PBE predicts that wurtzite CuI (space group P63mc) (remark: without LO-TO splitting) has a maximum zone-center phonon frequency (no LO-TO splitting) of 136 cm⁻¹. In the lab, CuI (F-43m) shows a highest zone-centre phonon of 126 cm⁻¹ (300 K, inelastic neutron scattering).